Formula	Space group	Theory	Computed band gap [eV]	lab value
ScIn5N6	P3m1	HSE06 hybrid DFT	1.22	-
wurtzite gallium phosphide	-	HSE06 hybrid DFT	2.18	GaP (wurtzite, P63mc): band gap 2.13 eV (nanostructure, 4 K)